First-principles data

Crystal  Theory  E_f [eV per atom]  experiment
B1 rubidium fluoride  PBEsol  -2.66  formation enthalpy = -2.89 eV/atom (298 K, thermochemical tables)
cotunnite-type calcium hydride  PBEsol  -0.63  formation enthalpy = -186.2 kJ/mol (298 K)